With PBEsol, we obtain for orthorhombic ordered Hf₁.₅Ti₀.₅Sn (space group Fmm2, #42) (on the lattice of Hf3TiGe2) a lowest optical phonon at the zone centre (negative if imaginary) of 52.19 cm⁻¹.

With DD-RSH-CAM, we obtain for rhombohedral ordered Sc₀.₅Al₀.₅N (space group R3m, #160) (+3% biaxial strain in the (0001) plane, other dimensions held) a calculated band gap of 4.39 eV.

Calculations on orthorhombic Mg₂ZrO₄ (space group Imma, #74) with PBEsol yield a volume of 11.8 Å³ per atom.

Calculations on rhombohedral Mg₄PdAg₂ (space group R3̄m, #166) with r2SCAN yield a lattice constant a of 4.570 Å, a lattice constant c of 22.19 Å, a density of 5.205 g/cm³ and a mean distance to the nearest neighbour of 2.767 Å.

Calculations on monoclinic CoSr₂I₆ (space group C2/m, #12) with r2SCAN yield a hole mass (harmonic mean over directions) of 1.497 m_e and a largest spin moment on one atom of 2.556 μB.

Calculations on BaNi2Si (space group Pmmn) with PBEsol yield a volume of 19.2 Å³ per atom.

With vdW-DF2, we obtain for rhombohedral InBiTe₂ (space group R3m, #160) a volume of 41.4 Å³ per atom.

Calculations on cubic ordered Cd₂Sn₀.₅Si₀.₅O₄ (space group F4̄3m, #216) with rSCAN (remark: doubtful: it includes the strain energy of another functional's geometry) yield a formation energy of -1.66 eV per atom.

With PBEsol, we obtain for KCsO (space group P4/nmm) a calculated smallest direct gap of 1.414 eV.

Calculations on tetragonal CsInTe₂ (space group I4̄m2, #119) with r2SCAN (remark: without LO-TO splitting) yield a highest zone-center phonon of 181 cm⁻¹.

With PBEsol, we obtain for rhombohedral Zr₂RuCo₃ (space group R3̄m, #166) a lowest optical phonon at the zone centre (negative if imaginary) of 73.99 cm⁻¹.

With PBEsol, we obtain for orthorhombic Zr₆Cr₃Ir₂Pt (space group Cmmm, #65) a magnetic moment of 0.18 μB per atom.

Calculations on tetragonal BeZn₃S₄ (space group I4̄2m, #121) with r2SCAN yield a density of 3.816 g/cm³, a mean distance to the nearest neighbour of 2.204 Å, a lattice constant a of 5.261 Å, a lattice constant c of 10.48 Å and a shortest distance from Zn to another atom of 2.322 Å.

With HSE06, we obtain for monoclinic Li₄IrO₄ (space group C2/m, #12) (remark: not the ground state) a volume of 12.6 Å³ per atom.

With PET-MAD-S 1.6+D3(BJ) (machine-learned potential), we obtain for monoclinic ordered CuInSe₀.₅S₀.₅Te (space group C2, #5) a volume of 25.9 Å³ per atom.

With LDA, we obtain for trigonal Ba₃P₆N₈O₆ (space group P3̄, #147) (remark: doubtful: it includes the strain energy of another functional's geometry) a formation energy of -1.97 eV per atom.

With HSE06, we obtain for monoclinic CaMn₂Sb₂ (space group P2₁/m, #11) a density of states within about 0.2 eV of the Fermi level of 0.164 states/eV per atom, a spin polarisation near the Fermi level of -36.72 % and a largest spin moment on one atom of 4.679 μB. Experiment gives CaMn2Sb2 (P-3m1) an ordered moment of 3.46 μB (for Mn, neutron diffraction).

With PBEsol, we obtain for tetragonal ordered Cd₀.₂₅Hg₀.₇₅Te (space group I4̄2m, #121) a calculated band gap of 0.00 eV.

Calculations on monoclinic Sb₂SSeTe (space group P2₁/m, #11) (+1% biaxial strain in the (010) plane) with evGW@r2SCAN yield a calculated band gap of 0.48 eV.

With vdW-DF-C09, we obtain for rhombohedral Pt₃B₂ (space group R3̄c, #167) a formation energy of -0.23 eV per atom.

Calculations on tetragonal SrInN (space group P4/nmm, #129) with PET-MAD-S 1.6 (machine-learned potential) yield a formation energy of -0.64 eV per atom.

Calculations on tetragonal ordered MgZr₀.₅Ti₀.₅ (space group P4mm, #99) with HSE06 yield a formation energy of 0.02 eV per atom.

With AM05, we obtain for tetragonal ordered Sr₀.₅Ca₀.₅O (space group P4/mmm, #123) a highest zone-centre vibration of the computed cell of 374.2 cm⁻¹ and an energy of mixing from SrO and CaO in the Fm-3m structure of 52.38 meV/atom.

Calculations on rhombohedral ordered In₀.₂Al₀.₈N (space group R3̄m, #166) with PET-MAD-S 1.6+D3(BJ) (machine-learned potential) yield a formation energy of -1.15 eV per atom.

With r2SCAN+D3(BJ), we obtain for rhombohedral CO₂ (space group R3̄c, #167) (at 1 GPa) (remark: without LO-TO splitting) a highest zone-center phonon of 2415 cm⁻¹. As measured, CO2 (alpha-CO2 (cubic), Pa-3) has a highest zone-centre phonon of 2344 cm⁻¹ (film, 65 K, infrared transmission spectroscopy).

Calculations on orthorhombic KInS₃ (space group Cmc2₁, #36) with r2SCAN yield a hole mass (harmonic mean over directions) of 0.743 m_e.

Calculations on monoclinic In₄Al₂AsPSb₄ (space group C2, #5) (at 2 GPa) with r2SCAN yield a lowest optical phonon at the zone centre (negative if imaginary) of 38.26 cm⁻¹.

Calculations on tetragonal Sr₄IrAu (space group P4/mmm, #123) with PET-OMat-S (machine-learned potential) yield a lowest optical phonon at the zone centre (negative if imaginary) of 24.08 cm⁻¹.

Calculations on β-ZrSi (+1.2% uniaxial strain along [010]) with r2SCAN yield a lattice constant a of 3.760 Å, a lattice constant b of 10.06 Å, a lattice constant c of 3.752 Å, a density of 5.581 g/cm³, a mean distance to the nearest neighbour of 2.593 Å and a shortest distance from Zr to its first shell of neighbours of 2.742 Å. Experiment gives ZrSi (Cmcm) a = 3.764, b = 9.917, c = 3.748 Å (diffraction, on the paper's own axes). Experiment gives unstrained ZrSi (phase not stated) a density of 5.56 g/cm³ (X-ray).

Calculations on hexagonal NbS (space group P6̄m2, #187) with MS2 yield a volume of 15.4 Å³ per atom. In the lab, it shows a volume of 15.55 Å³/atom (diffraction).

Calculations on HfTiZn2 (space group P4/mmm) with LDA yield a density of states within about 0.4 eV of the Fermi level of 0.874 states/eV per atom.

With PET-OMAD-S+D3(BJ) (machine-learned potential), we obtain for tetragonal ordered AlP₀.₂As₀.₈ (space group I4̄m2, #119) a volume of 21.8 Å³ per atom.